Q: What does r2SCAN give for GaAl4As3Sb2 (space group R3m, No. 160)?
A: The volume is 25.5 Å³/atom.

Task: estimate the PBEsol result for a neutral tantalum-on-niobium antisite defect (TaNb) in TaNbCN (space group R3m, No. 160) (28-atom supercell, elemental reference states).
Answer: formation energy 0.07 eV

Task: estimate the optB88-vdW result for carbon-site boron (BC) in Hf2ZrCN (space group R3m, No. 160) (B doping level: 25%).
Answer: density of states within about 0.4 eV of the Fermi level 0.532 states/eV per atom

Task: estimate the SevenNet-0 (machine-learned potential) result for Sr4Zr2SnPbO12 (space group P4/m).
Answer: highest zone-centre vibration of the computed cell 754.9 cm⁻¹

Q: What does PBEsol give for a (11-20)-oriented Mg4AlSb surface (space group R-3m, No. 166) (9.4 Å thin film)?
A: The surface energy is 0.63 J/m2.

Task: estimate the SevenNet-l3i5 (machine-learned potential) result for TiPtSi2 (space group Pmn21, No. 31).
Answer: volume 15.7 Å³/atom

Experimentally, Zr (α (hcp), P63/mmc) has a mean surface energy of 1.9 J/m².
Task: estimate the AM05 result for a (0001)-oriented omega-Zr surface (space group P6/mmm, No. 191) (11.4 Å thin film) (remark: doubtful: it includes the strain energy of another functional's geometry).
Answer: surface energy 2.32 J/m2

In experiments on Cu3Al (phase not stated), the formation enthalpy is -16.8 kcal/mol, or -0.182 eV/atom (298 K).
Task: estimate the PBE result for D0a Cu3Al.
Answer: formation energy -0.19 eV/atom

Task: estimate the MACE-MPA-0 (machine-learned potential) result for a (001)-oriented HfGe2 surface (space group Cmcm, No. 63) (7.5 Å thin film).
Answer: surface energy 1.37 J/m2

Q: What does PBEsol give for In2Al5GaAs8 (space group Imm2, No. 44)?
A: The volume is 24.2 Å³/atom.

Q: What does r2SCAN give for Sc3In2GaN6 (space group C2/m, No. 12) (remark: doubtful)?
A: The electron effective mass is 0.66 m_e.

When the (110) surface of CdTe (F-43m) is measured, the ionisation energy is 5.78 eV ((110) face, photothreshold).
Task: estimate the PBE result for a (110)-oriented sphalerite-type CdTe surface (6.8 Å thin film).
Answer: ionization potential 5.29 eV

In the lab, AgBiS2 (P-3m1) shows a volume of 22.79 Å³/atom (diffraction).
Task: estimate the PBEsol result for AgBiS2 (space group R-3m, No. 166).
Answer: volume 21.2 Å³/atom

Q: What does PBE give for P substituting for Si (next to 3 Ge and 1 Si) in Ge7Si3 (space group Cm) (1 in 9) (remark: doubtful: it includes the strain energy of another functional's geometry)?
A: The substitution energy is 0.46 eV.

Q: What does r2SCAN give for In4GaSb5 (space group Imm2, No. 44)?
A: The formation energy is -0.23 eV/atom.

Q: What does LDA give for a (110)-oriented α′-CoFe surface (5.9 Å thin film)?
A: The magnetic moment is 2.21 μB/atom.

Q: What does HSE06 give for a (100)-oriented Ruddlesden–Popper KLaTiO4 surface (3.8 Å thin film)?
A: The ionization potential is 6.20 eV.

Q: What does PBEsol give for ZrC (space group I4/mmm)?
A: The density of states within about 0.4 eV of the Fermi level is 0.164 states/eV per atom, the Drude plasma energy (mean over directions) is 3.173 eV, the Drude plasma energy (in the basal plane) is 3.180 eV, the resistivity times mean free path, ρλ (mean over directions) is 31.51 10⁻¹⁶ Ω m², the resistivity times mean free path, ρλ (in the basal plane) is 31.62 10⁻¹⁶ Ω m² and the resistivity times mean free path, ρλ (along c) is 31.30 10⁻¹⁶ Ω m².

Task: estimate the PBE+D3(BJ) result for HfZrS2Te2 (space group Pm).
Answer: formation energy -1.27 eV/atom

Task: estimate the r2SCAN result for Ba3Sr (space group Fm-3m, No. 225).
Answer: bulk modulus 9 GPa

Q: What does PBEsol give for bismuth-site tin (SnBi) (site 2 of 3) in PtBi2 (space group P31m, No. 157) (substituted fraction x = 1/18)?
A: The density of states within about 0.4 eV of the Fermi level is 0.417 states/eV per atom.

Q: What does HSEsol give for a (11-20) film of InGaNAs (with a thickness of about 7 Å, orientation given in the ordered crystal's own axes)?
A: The calculated smallest direct gap is 0.589 eV.

Task: estimate the PBE result for a (100)-oriented TiNbO4 surface (space group I-4m2, No. 119) (5.9 Å thin film).
Answer: mean distance to the nearest neighbour 1.910 Å, distance between the film's outermost nuclei 4.786 Å and shortest distance between two atoms 1.809 Å

Task: estimate the MACE-MPA-0 (machine-learned potential) result for a (100)-oriented MgZnO2 surface (space group C2/m, No. 12) (6.4 Å thin film).
Answer: surface energy 0.75 J/m2

Experiment gives SiC (phase not stated) a mean surface energy of 2.8 J/m² (ceramic).
Task: estimate the LDA result for a (11-20)-oriented SiC surface (space group R-3m, No. 166) (6.1 Å thin film).
Answer: surface energy 2.74 J/m2

Q: What does HSE06@PBE give for a sheet of PbSnO2 (space group P4/nmm, No. 129) (number of layers: 3) (remark: doubtful)?
A: The electron affinity is 2.41 eV.

Q: What does PBE give for a (0001)-oriented β-Ge3N4 surface (space group P63/m, No. 176) (6.2 Å thin film)?
A: The calculated band gap is 1.06 eV.

Q: What does r2SCAN+D3(BJ) give for a sheet of Sn2S3Se (space group Cm, No. 8) (number of layers: 3)?
A: The cleavage energy is 0.30 J/m2.

Experimentally, bulk CrBr3 (R-3) has an optical gap of 1.68 eV (4.2 K, optical absorption).
Task: estimate the r2SCAN+rVV10 result for a sheet of rhombohedral CrBr3 (number of layers: 2).
Answer: calculated band gap 2.04 eV

Task: estimate the RPBE result for a (10-10)-oriented L11 NiCu surface (4.3 Å thin film).
Answer: density of states within about 0.2 eV of the Fermi level 1.103 states/eV per atom, spin polarisation near the Fermi level -59.07 % and largest spin moment on one atom 0.567 μB

Task: estimate the r2SCAN result for the (110) surface of W3Mo4 (space group C2/m) (4.3 Å film).
Answer: density of states within about 0.2 eV of the Fermi level 0.981 states/eV per atom

Task: estimate the PET-MAD-S 1.6 (machine-learned potential) result for Si substituting for As in Pd5CdAs (space group P4/mmm) (1 in 4).
Answer: substitution energy -0.73 eV